crystal, space group, case, theory, remark, result, experiment
Sb₈Te, P-3m1, (01-12) surface, r2SCAN+D4, -, work function 4.37 eV, -
Pt₂CuAl, P4/mmm, (102) surface, DFT-r2SCAN, -, meta-GGA (r2SCAN) adsorption energy for *F -0.90 eV, -
Ba2CeThO6, P21/c, (010) surface, DFT-r2SCAN, -, surface energy 0.94 J/m², -
CsGdO₂, P6₃/mmc, -, r2SCAN+rVV10, -, maximum local magnetic moment 6.87 Bohr magnetons; μ_0M_s 0.00 T; energy change from FM to the most stable non-FM ordering -4 meV per magnetic atom, -
ZrCuSi, Pnma, (112) surface, DFT-r2SCAN, -, work function 4.19 eV, -
monoclinic NiP₂, -, compare: structure, PBEsol against the same structure relaxed again, -, PBEsol total energy minus that of the lower structure in the attempt's report 56 meV/atom, -
Nd₂Hf₂O₇ pyrochlore, -, -, DD-r2SCANH, 4f levels left out, calculated band gap 6.48 eV, "band gap 5.0 eV (single crystal, ultraviolet absorption)"
YThN2, R-3m, -, DFT-r2SCAN, -, cell volume per atom 16.0 Å3/atom, -
YScS₃, Cmcm, -, evGW0 from r2SCAN, -, minimum direct band gap (evGW0) 2.40 eV, -
V₃Ni₁₀Cu₅Pb₂, P-4m2, -, DFT-r2SCAN, -, G 38 GPa; Young's modulus 102 GPa, -
Ti₂CCl₂, R-3m, -, r2SCAN+rVV10, -, net magnetic moment μ 0.00 μ_B/atom, -
Ti3C2Bi2, R-3m, -, r2SCAN+D4, -, cell volume per atom 16.9 Å3/atom, -
Ti₂Ni₃Sb₃, Imm2, "(110) surface, spin-restricted", DFT-r2SCAN, -, work function 4.34 eV, -
AgAu₃Sc₄O₈, R-3m, (10-14) surface, DFT-r2SCAN, -, surface energy 1.70 J/m², -
Ta₂ReAu, P4/mmm, -, DFT-r2SCAN, -, volumetric mass density 18.23 g cm⁻³; decomposition energy ΔE_d (compound minus competing phases) 37 meV/atom; E_coh per atom 6.93 eV atom⁻¹; DOS at the Fermi level 0.34 per eV per atom, -
Y9RhTe8, R-3, (2-1-16) surface, RPBE, -, ΔE_H (RPBE) -0.72 eV, -
Hg₂(BF₄)F₃, R-3, -, HSE06+D3, -, net magnetic moment μ 0.00 μ_B/atom, -
K₂ZrO₃, Pnma, -, DFT-r2SCAN, -, electronic contribution to the dielectric constant from r2SCAN 2.94, -
Ni₉SiTe₂, I4/mmm, "(102) surface, spin-restricted", DFT-r2SCAN, -, surface energy 0.89 J/m², -
ordered spinel Li₂NiMn₃O₈, -, -, DFT-r2SCAN, -, ΔE_f -2.05 eV atom⁻¹, -
GaSi₃C₃N, R3m, -, G0W0 from r2SCAN (with r2SCAN's spin-orbit coupling added), -, minimum vertical band gap from one-shot GW with spin-orbit coupling 4.03 eV; calculated offset of the smallest direct gap above the band gap in G0W0 with SOC 1.09 eV, -
Ta₂Mo₁₆H₃Te₂₄, P-1, (010) surface, DFT-r2SCAN, -, work function 5.02 eV, -
MoSeS, P-3m1, -, DD-RSH-CAM with spin-orbit coupling, -, calculated band gap 1.27 eV, "MoSeS (P3m1): band gap 1.96 eV (film, 1 layer, 13 K, scanning tunnelling spectroscopy)"
Tm2CuAl, P4/mmm, -, DFT-r2SCAN, -, K_0 76 GPa, -
La₅Te₃, P6₃/mcm, -, r2SCAN+rVV10, -, cell volume per atom 32.1 Å3/atom, -
TaVS4, Pmc21, (001) surface, r2SCAN+rVV10, -, surface energy 0.18 J/m², -
Zr₆O₂N, P-31m, (10-10) surface, DFT-r2SCAN, -, work function 3.10 eV, -
ZrZn2Al, P4/mmm, -, DFT-r2SCAN, -, ΔE_f -0.43 eV atom⁻¹, -
Al₇RuWSi₁₅O₄₂(O₂)₃, P1, -, r2SCAN+rVV10, -, cell volume per atom 12.0 Å3/atom, -
CuCrO₄, Cmcm, -, r2SCAN+U, -, ΔE_f -1.36 eV atom⁻¹, -
CaBe₂N₂, I4/mcm, -, DFT-r2SCAN, -, cell volume per atom 10.5 Å3/atom, volume 10.64 Å³/atom (diffraction)
Li₇Sr₈Mg₂MnGa₈Al₁₄N₃₁, P1, -, DFT-r2SCAN, -, G 81 GPa; Young's modulus 201 GPa, -